DFT results

Calculations on cubic TaRh₂Cu intermetallic (Fm3̄m) with SevenNet-l3i5 (machine-learned potential) yield a formation energy of -0.5 eV/atom. Calculations on In5P3Sb2 (I-4m2) with BEEF-vdW yield a volume of 31 Å³/atom. With WC, we obtain for rhombohedral Ca₂Pd₃Cu intermetallic (R3̄m) a calculated band gap of 0.0 eV. Calculations on trigonal In₆P₂As₃Sb (P3m1) with DFT (r2SCAN) (remark: metallic, and in good metals electrons carry most of the heat; the lattice part leaves out scattering by electrons, so may be too high) yield a lowest optical phonon at the zone centre (negative if imaginary) of 26.89 cm⁻¹, a mean lattice thermal conductivity at 300 K of 13.27 W/(m K), a lattice thermal conductivity across the c axis at 300 K of 14.77 W/(m K) and a mean lattice thermal conductivity at 300 K with a single isotope of each element of 13.30 W/(m K). With hybrid DFT (HSE06), we obtain for orthorhombic ordered Ga₁.₅Al₀.₅AsBi (Pmm2) a calculated band gap of 0.0 eV. With MS1, we obtain for tetragonal TiSiO₄ (I4₁/amd) a volume of 10 Å³/atom. With LDA+U, we obtain for orthorhombic Ni₃V₂O₈ (nickel vanadium oxide) (Cmce) a largest spin moment on one atom of 1.684 μB. Experiment gives it an ordered moment of 2.28 μB (single crystal, for Ni, 0.1 K, single-crystal neutron diffraction). Calculations on wurtzite ZnSe (under +1.8% shear between [112̄0] and [11̄00]) with WC yield a calculated smallest direct gap of 1.498 eV. Experimentally, unstrained ZnSe (wurtzite, P63mc) has a band gap of 2.8 eV (300 K, direct). With PET-MAD-S 1.6 (machine-learned potential), we obtain for NiAs-type NbS (remark: without LO-TO splitting) a highest zone-center phonon frequency of 378 cm-1. With DFT (r2SCAN), we obtain for Ti2Ir2BiSb (P-4m2) a calculated smallest direct gap of 1.050 eV. Calculations on Ba3SrCu2O4Se2 (I4mm) with DFT-LDA yield a density of states within about 0.4 eV of the Fermi level of 0.400 states/eV per atom. With hybrid DFT (HSE06), we obtain for rhombohedral Pb₄CdSTe₄ (R3m) a lattice constant a of 4.469 Å, a lattice constant c of 54.56 Å, a density of 7.833 g/cm³, a mean distance to the nearest neighbour of 3.117 Å, a shortest distance from Pb to its first shell of neighbours of 3.023 Å and a longest distance from Pb to its first shell of neighbours of 3.252 Å. Calculations on SrMg2SnSi (I4mm) with DFT (PBEsol) yield a phonon-limited resistivity at 300 K of 47 μΩ cm. With DFT (r2SCAN), we obtain for orthorhombic TaWMo₄ intermetallic (Cmmm) a formation energy of -0.1 eV/atom. With vdW-DF-cx, we obtain for trigonal NiSe₂ (nickel selenide) (P3̄m1) (biaxially strained by -1.2% in the (0001) plane) a density of states within about 0.2 eV of the Fermi level of 0.520 states/eV per atom, a mean Fermi velocity of 4.953 10⁵ m/s, an energy relative to the unstrained cell of 2.733 meV/atom and a mean in-plane stress, positive in tension of -2.086 GPa. With hybrid DFT (HSE06), we obtain for orthorhombic Ca₂NiPtIn₄ intermetallic (Amm2) a calculated band gap of 0.0 eV. With r2SCAN+D3(BJ)-ATM, we obtain for tetragonal LuInOSe₂ (P4/nmm) (remark: doubtful) a hole mass (harmonic mean over directions) of 0.814 m_e. Calculations on hexagonal HfSiC₂ (P6₃mc) with DFT (PBEsol) yield a volume of 13 Å³/atom. Calculations on orthorhombic BeHg₂Te₃ (beryllium mercury telluride) (Cmc2₁) with optB86b-vdW (remark: doubtful: it includes the strain energy of another functional's geometry) yield a formation energy of -0.2 eV/atom. Calculations on monoclinic La₂AgIn₃ intermetallic (Cm) with SevenNet-l3i5 (machine-learned potential) yield a formation energy of -0.5 eV/atom. Calculations on tetragonal ordered Cs₀.₅Rb₀.₅MgBi (P4mm) with hybrid DFT (HSE06) yield a volume of 38 Å³/atom. Calculations on trigonal Ta₃MoGa₂C₂ (tantalum molybdenum gallium carbide) (P3m1) with DFT (r2SCAN) yield a phonon-limited resistivity at 300 K of 27 μΩ cm. With PBEsol+D3(BJ), we obtain for trigonal Ga₃P₂Bi (P3m1) (at the lattice parameters of Ga₃P₂Sb) a density of states within about 0.2 eV of the Fermi level of 0.187 states/eV per atom. Calculations on VMoP2 (Imm2) with TM yield a density of states within about 0.2 eV of the Fermi level of 0.521 states/eV per atom and a mean Fermi velocity of 3.785 10⁵ m/s. With r2SCAN+rVV10, we obtain for GeTe (P3m1) (remark: without LO-TO splitting) a highest zone-center phonon frequency of 215 cm-1. When GeTe (R3m) is measured, the highest zone-centre phonon is 123 cm⁻¹ (Raman). With MGGAC, we obtain for NaLaAuSb (F-43m) a mean electron effective mass of 0.19 m_e. With MACE-MPA-0 (machine-learned potential), we obtain for CaSb2 (P21/m) a lowest optical phonon at the zone centre (negative if imaginary) of 48.76 cm⁻¹. Calculations on trigonal HfFe₂Pd₉ intermetallic (P3̄m1) with DFT (r2SCAN) (remark: not the ground state) yield a density of states within about 0.4 eV of the Fermi level of 0.619 states/eV per atom, a spin polarisation near the Fermi level of -30.90 %, a highest zone-centre vibration of the computed cell of 229.0 cm⁻¹, a largest spin moment on one atom of 3.666 μB and an energy of mixing from FePd3 and HfPd3 in the Pm-3m structure of 9.649 meV/atom. Calculations on W2AlNi (Pmm2) with r2SCAN+rVV10 yield a formation energy of 0.1 eV/atom. With hybrid DFT (HSE06), we obtain for β-cristobalite SiO₂ (I4̄2d) (ε_[110] = -1%, uniaxial) a calculated smallest direct gap of 7.719 eV. In the lab, unstrained SiO2 (P42/mnm) shows an optical gap of 8.75 eV (single crystal, 290 K, optical absorption threshold). With DFT (r2SCAN), we obtain for trigonal MoNb₂AlC₂ (molybdenum niobium aluminum carbide) (P3m1) a formation energy of -0.5 eV/atom. With HSE06+D3(BJ), we obtain for monoclinic Cl (P2₁/c) (remark: doubtful: it relaxed to a cell whose proportions differ from the given one's by over 8%) a calculated smallest direct gap of 4.247 eV.